When BaPbHf$_{2}$O$_{6}$ (P4/mmm, #123) is calculated with GGA-PBE, the theoretical VBM–CBM gap is 3.47 eV.
We ran r²SCAN on the neutral N$_\text{i}$ defect in Ta$_{4}$N$_{5}$ (I4/m, #87) (supercell size: 36 atoms, chemical potential limit: Ta-rich) and found that its formation energy is 4.61 eV.
When a neutral In vacancy (site 2 of 3) in InGaP2 (Pm) (24-atom cell, from the pure elements) is calculated with RPBE (remark: doubtful: it includes the strain energy of another functional's geometry), the formation energy is 3.09 eV.
We ran r²SCAN on W2AlAgO8 (#13) and found that its D$_{calc}$ is 7.572 g/cm3, its average distance from each atom to its closest neighbor is 1.870 Å, its lattice parameter a is 10.00 Å, its b-axis length is 5.654 Å, its c-axis lattice parameter is 4.892 Å and its conventional-cell β is 90.14 °.
We ran GGA-PBEsol on ordered Zr$_{0.5}$Hf$_{0.5}$Se$_{2}$ (100) (I-4m2, #119) (slab thickness = 10.5 Å) and found that its average distance from each atom to its closest neighbor is 2.540 Å, its extent of the slab's atomic coordinates along the surface normal is 8.809 Å and its min. internuclear distance is 2.463 Å.
We ran r²SCAN on Ru$_{2}$CoAl$_{3}$ (100) (Cmmm, #65) (slab thickness = 8.3 Å) and found that its near-Fermi-level density of states (DOS, window half-width ≈ 0.2 eV) is 0.712 states/eV per atom.
We ran SevenNet-l3i5 (machine-learned potential) on KAgBr$_{2}$ (10-10) (P-3m1, #164) (slab thickness = 3.7 Å) and found that its specific surface energy is 0.09 J m-2.
We ran r²SCAN on TaWMoP$_{3}$ (11-20) (P3m1, #156) (slab thickness = 6.5 Å) (remark: doubtful: it includes the strain energy of another functional's geometry) and found that its specific surface energy is 2.53 J m-2.
When the Co$_\text{Li}$ defect (3-fold site) in Li$_{2}$ZrMoO$_{6}$ (R3, #146) (site fraction 1/8) is calculated with GGA-PBE, the total spin moment per cell is 2 μB and the maximum local spin moment is 2.290 μB.
We ran GFN1-xTB (tight binding) on TaMo$_{3}$Se$_{8}$ (P-6m2, #187) and found that its near-Fermi-level density of states (DOS, window half-width ≈ 0.4 eV) is 0.287 states/eV per atom.
When the Cl$_\text{O}$ defect (site 2 of 3) in theta-aluminum(III) oxide (C2/m, #12) (site fraction 1/18) is calculated with MACE-MPA-0 (machine-learned potential), the substitutional energy is 5.55 eV.
When the (010) surface of HfSnS4 (Pc) (18.9 Å film) is calculated with PBE0@PBE, the theoretical VBM–CBM gap is 1.89 eV.
When CuPt-ordered GaP$_{0.5}$As$_{0.5}$ (11-20) (slab thickness = 6.0 Å) is calculated with WC, the ionization energy is 5.20 eV.
We ran GGA-PBEsol on the neutral V$_\text{Ba}$ defect in BaPtSi$_{3}$ (I4mm, #107) (cell size N$_{atoms}$ = 25) (remark: doubtful: the average over energy may be far from the value at the Fermi level itself, and can even change the other way) and found that its near-Fermi-level density of states (DOS, window half-width ≈ 0.4 eV) is 0.354 states/eV per atom.
We ran PBE+D3(BJ) on a 2D slab of TaS$_{2}$ (tantalum disulphide) (R-3m, #166) (2-layer-thick film) and found that its cleaving energy is 0.62 J m-2.
When a 2D slab of 3R-molybdenum(IV) selenide (1-layer-thick film) is calculated with PET-OMAD-S+D3(BJ) (machine-learned potential), the cleaving energy is 0.87 J m-2.
We ran PET-MAD-S 1.6 (machine-learned potential) on TiVSi4 (F222) and found that its arithmetic mean of the Voigt and Reuss shear moduli is 130.8 GPa and its Young's modulus (Voigt–Reuss–Hill average) is 305.2 GPa.
When TlBi$_{2}$ (11-20) (P6/mmm, #191) (slab thickness = 8.6 Å) is calculated with r²SCAN (remark: doubtful: it includes the strain energy of another functional's geometry), the specific surface energy is 0.29 J m-2.
When perovskite barium zirconium trisulfide (100) (slab thickness = 14.2 Å) is calculated with HSE06@PBE, the theoretical VBM–CBM gap is 2.28 eV. In the lab, bulk BaZrS3 (distorted perovskite, Pnma) shows a band gap of 1.81 eV (ceramic, 300 K, photoluminescence).
We ran EAM (force field) on a (10-11) slab of Ag (metallic silver) (R-3m, #166) (slab thickness = 4.9 Å) and found that its specific surface energy is 0.65 J m-2. As measured, Ag (Fm-3m) has a mean surface energy of 1.14 J/m² (crystal-vapour).
When MnFeAlGaF$_{10}$ (Cm, #8) is calculated with GGA-PBE, the cell volume per atom is 13.0 Å3/atom.
When a neutral Mn vacancy in Ba2MnO3 (C2/c) (24-atom cell, from the pure elements) is calculated with r2SCAN+rVV10 (remark: not the ground state; doubtful: it includes the strain energy of another functional's geometry), the formation energy is 2.00 eV.
We ran PBE+D3 on In$_{4}$Al$_{3}$GaO$_{12}$ (R3, #146) and found that its electron band mass is 0.24 m_0.
When the neutral Si$_\text{Ge}$ defect (4-fold site) in ordered Ge$_{2.5}$Si$_{0.5}$N$_{4}$ (F-43m, #216) (supercell size: 28 atoms, reference: pure elements) is calculated with vdW-DF (remark: doubtful: it includes the strain energy of another functional's geometry), the formation energy is -2.30 eV.